First-principles data

tetragonal Li₃UO₄ in I4/mmm by r2SCAN+SOC -> maximum local spin moment 1.067 μ_B, largest orbital moment magnitude on any atom 0.501 μ_B
orthorhombic lead ferrotantalate in Pmm2, +2% strain along the [001] axis, no transverse cell relaxation by mBEEF (remark: not the ground state) -> maximum local spin moment 4.125 μ_B [lab value: unstrained Pb2FeTaO6 (alloy, R3m): ordered moment = 3.08 μB (for Fe, 10 K, neutron powder diffraction)]
MnSeO4 in Cmcm, -2.25% biaxial strain in the (001) plane, other dimensions held by r2SCAN meta-GGA -> maximum local spin moment 4.546 μ_B, energy relative to the unstrained structure 8.576 meV atom⁻¹, half-trace of the in-plane stress tensor (compression negative) -4.358 GPa [lab value: unstrained MnSeO4 (α, NiSO4 type, Cmcm): ordered moment = 4.76 μB (for Mn, 5 K, neutron diffraction)]
tetragonal perovskite potassium trifluoromanganate in I4/mcm, under uniaxial strain of +1.5% in the [001] direction by HSE06 hybrid DFT (remark: not the ground state) -> maximum local spin moment 4.652 μ_B [lab value: unstrained KMnF3 (Pnma): ordered moment = 4.8 μB (for Mn, 10 K, neutron powder diffraction)]
monoclinic Na₂BiFeO₄ in P2/m by MS-B86bl -> maximum local spin moment 3.993 μ_B
rhombohedral ErAlH₆ in R3̄m by DFT-LDA -> maximum local spin moment 2.674 μ_B
orthorhombic MgMn₂SSe₂ in Imm2 by DFT-LDA (remark: not the ground state) -> maximum local spin moment 4.213 μ_B
tetragonal lanthanum iron oxide in P4/mbm by HSE06 hybrid DFT -> maximum local spin moment 4.175 μ_B [lab value: LaFeO3 (Pnma): ordered moment = 4.6 μB (for Fe)]